Formula, Space group, Method, Volume [Å³ per atom], lab value
Ga3Al2P4As, Cm, PBEsol, 20.7, -
L12 Cu3Pd, Pm-3m, PBE, 12.9, volume = 12.56 Å³/atom (diffraction)
MnTe, P6_3/mmc, LDA, 17.3, MnTe (Fm-3m): volume = 26.73 Å³/atom (diffraction)
2H delafossite AgInO2, -, MACE-MPA-0 (machine-learned potential), 15.6, AgInO2 (R-3m): volume = 14.63 Å³/atom (diffraction)
VFeBi, F-43m, r2SCAN+rVV10, 16.9, -
Ag2CuSn, Pm, MACE-MPA-0 (machine-learned potential), 17.8, -
ordered SnAs0.25P0.75, Pm-3m, PET-OMAD-S (machine-learned potential), 21.5, -
CsScMoWO8, P3m1, MACE-MPA-0 (machine-learned potential), 21.7, -
ordered BiSbSe1.5S0.5Te, Pm, PBE+D3(BJ), 28.5, -
vacancy-ordered double perovskite Rb2PtCl6, -, r2SCAN, 27.7, volume = 26.81 Å³/atom (diffraction)
Sc2O3, R-3c, PBEsol, 11.6, Sc2O3 (Ia-3): volume = 11.96 Å³/atom (diffraction)
ordered PbHf0.5Ti0.5O3, Amm2, MACE-MPA-0 (machine-learned potential), 14.0, -
TiSnS2Se2, P2/m, PBE+D3(BJ), 21.9, -
BaAgAs, P63/mmc, WC, 27.0, volume = 27.32 Å³/atom (diffraction)
ordered BiSbSe1.5Te1.5, Pm, PBE+D3(BJ), 29.8, -
ordered TiMo0.75W0.25CN, P3m1, PBE, 10.3, -
NbIrSi, Pnma, r2SCAN, 14.8, volume = 14.76 Å³/atom (diffraction)
Re2C, P6_3/mmc, PET-MAD-S 1.6 (machine-learned potential), 11.6, -
ordered Ga1.5Al0.5AsN, Pm, PBEsol, 16.2, -
ordered Al0.25Ga0.75N, P-43m, PET-OMat-S (machine-learned potential), 11.5, -
ordered GaAs0.5Sb0.5, R3m, PBEsol, 25.6, -
scheelite-type PbWO4, I4_1/a, PBE, 15.8, volume = 14.91 Å³/atom (diffraction)
BaAlBTiO6, R3, PBE, 13.5, -
ordered Si0.5Sn0.125Ge0.375, P-43m, GFN1-xTB (tight binding), 24.0, -